HSE06 hybrid DFT run on Cu2WS4 in P-42m finished: theoretical band gap = 2.20 eV [observed: Cu2WS4 (I-42m): band gap = 2.1 eV (powder, diffuse reflectance)]
HSE06 hybrid DFT run on MgMnBr5 in P1, No. 1 finished: theoretical band gap = 1.29 eV
HSE06 hybrid DFT run on CsCdP in P4/nmm, No. 129 finished: theoretical band gap = 1.07 eV
HSE06 hybrid DFT run on Tl4Br3Cl in P4/mmm, No. 123 finished: theoretical band gap = 2.49 eV
r2SCAN meta-GGA run on LaY2B6C3 in R-3m, No. 166 finished: theoretical band gap = 0.00 eV
HSE06 hybrid DFT run on inverse spinel MgIn2S4 in Imma, No. 74 finished: theoretical band gap = 2.04 eV
HSE06 hybrid DFT run on RbReO2Cl4 in P1 finished: theoretical band gap = 2.43 eV
DFT (PBEsol) run on RbK4BH4 in Pmmn finished: theoretical band gap = 0.00 eV
GW (G0W0 from r²SCAN) run on KSbS2 in P21/c, No. 14, start: r²SCAN finished: theoretical band gap = 2.97 eV [observed: KSbS2 (C2/c): band gap = 1.67 eV (polycrystal, 300 K, database entry flagged as not calculated)]
r2SCAN meta-GGA run on LaTh2 in P-3m1, No. 164 finished: theoretical band gap = 0.00 eV
DD-r²SCANH with spin-orbit coupling run on AgPbOBr in P4/nmm, No. 129 finished: theoretical band gap = 2.17 eV
HSE06 hybrid DFT run on LuAgTe2 in R-3m finished: theoretical band gap = 1.45 eV
DFT (PBEsol) run on Li2InPb in P4/mmm, No. 123 finished: theoretical band gap = 0.00 eV
DD-r²SCANH with spin-orbit coupling run on chalcopyrite CdGeP2 in I-42d, No. 122 finished: theoretical band gap = 1.70 eV [observed: band gap = 1.8 eV]
DD-r²SCANH with spin-orbit coupling run on SrNb2Se4 in Pmn21, No. 31 finished: theoretical band gap = 1.02 eV
DD-r²SCANH with spin-orbit coupling run on Zn2(NH2)F3 in Pc, No. 7 finished: theoretical band gap = 7.63 eV
G0W0 with spin-orbit coupling run on Y2(CO3)2(SO4) in C2 finished: theoretical band gap = 8.91 eV
HSE06+D3 run on AgAuCl4 in C2/c, No. 15 finished: theoretical band gap = 1.95 eV
HSE06 hybrid DFT run on Na2TeO4 in P2/c finished: theoretical band gap = 3.85 eV
HSE06 hybrid DFT run on KBO2 in R-3c, No. 167 finished: theoretical band gap = 5.98 eV
r2SCAN meta-GGA run on Ni2GaAl2Si in P-4m2, No. 115 finished: theoretical band gap = 0.00 eV
HSE06 hybrid DFT run on BaEr2Si3O10 in P21/m, No. 11 (remark: 4f levels left out) finished: theoretical band gap = 6.64 eV
HSE06 hybrid DFT run on RbAlO2 in Fd-3m, No. 227 finished: theoretical band gap = 5.09 eV
r2SCAN meta-GGA run on CdHTeF in P63, No. 173 finished: theoretical band gap = 1.74 eV